DFT results

DFT-r2SCAN gives trigonal Li2SrTiO4 (P3121) a computed band gap of 4.87 eV.
DFT-HSE06 gives monoclinic Li3VO4·8H2O (Pc) a computed band gap of 5.71 eV.
DFT-HSE06 gives monoclinic Rb4(O2)2Cl (P2/m) a computed band gap of 1.78 eV.
DFT-HSE06 gives monoclinic RbLiSO3·2H2O (Cm) a computed band gap of 6.18 eV.
DFT-HSE06 gives KVTeO5 (P21/c) a computed band gap of 4.54 eV.
DFT-HSE06 predicts that tetragonal NaTlZn2F6 (P4/mmm) has a computed band gap of 5.23 eV.
DFT-HSE06 predicts that triclinic BaSr3Co4O12 (P1) has a computed band gap of 2.75 eV.
DFT-HSE06 predicts that rhombohedral Cs2Eu(CO3)2 (R-3m) has a computed band gap of 2.94 eV.
DFT-HSE06 gives tetragonal AuInSe2 (I-42m) a computed band gap of 2.33 eV.
DFT-HSE06 gives orthorhombic Ba3PdAt2 (Immm) a computed band gap of 0.00 eV.
DFT-HSE06 gives orthorhombic K2Bi(IO3)5 (Aem2) a computed band gap of 4.31 eV.
DFT-r2SCAN gives monoclinic BaSrAg2H6 (C2/c) a computed band gap of 0.74 eV.
r²SCAN+rVV10 predicts that rhombohedral Cs3Cu3P2 (R-3m) has a computed band gap of 1.26 eV.
DFT-HSE06 gives hexagonal Na5V3Cl12 (P-62m) a computed band gap of 0.00 eV.
DFT-HSE06 gives rhombohedral CaMn2PuO6 (R3) a computed band gap of 0.00 eV.
DFT-HSE06 gives trigonal K3Ag2PdF9 (P-3m1) a computed band gap of 0.50 eV.
DFT-HSE06 predicts that trigonal CoRhAsO6 (P-31c) has a computed band gap of 0.35 eV.
GW (G0W0@r²SCAN) gives cubic LiZnSb a computed band gap of 1.54 eV.
DFT-HSE06 predicts that orthorhombic FeVO4 (Pnc2) has a computed band gap of 2.83 eV. When FeVO4 (phase I, P-1) is measured, the band gap is 2.1 eV.
DFT-r2SCAN predicts that orthorhombic Li2Tl (Cmcm) has a computed band gap of 0.00 eV.
DFT-HSE06 gives monoclinic C5H7ClNO4PZn (P21/c) a computed band gap of 4.81 eV.
DFT-r2SCAN gives tetragonal Ta4CoAl (P4/mcc) a computed band gap of 0.00 eV.
DFT-HSE06 gives cubic ZrCoRuAl (F-43m) a computed band gap of 0.45 eV.
DFT-HSE06 predicts that ZnTc2O8 (P-3m1) has a computed band gap of 4.63 eV.
r²SCAN+U gives Ruddlesden-Popper Sr2CoO4 a computed band gap of 0.00 eV.
DFT-HSE06 gives rhombohedral Cu2Mn3TiS8 (R-3m) a computed band gap of 0.00 eV.
DFT-r2SCAN predicts that tetragonal Mg4VPt15 (P4/mmm) has a computed band gap of 0.00 eV.
DFT-HSE06 predicts that WBr3Cl (P-1) has a computed band gap of 0.96 eV.
DFT-HSE06 predicts that hexagonal Zr2PbC (P63/mmc) has a computed band gap of 0.00 eV.
DFT-HSE06 predicts that K2UO4 (Pbam) has a computed band gap of 3.99 eV.
DFT-HSE06 gives trigonal KNa2RhH6 (P-3m1) a computed band gap of 3.88 eV.
DFT-HSE06 predicts that monoclinic MgZn2O3 (Cc) has a computed band gap of 3.26 eV. As measured, MgZn2O3 (alloy, P63mc) has a band gap of 3.99 eV (film, optical transmission).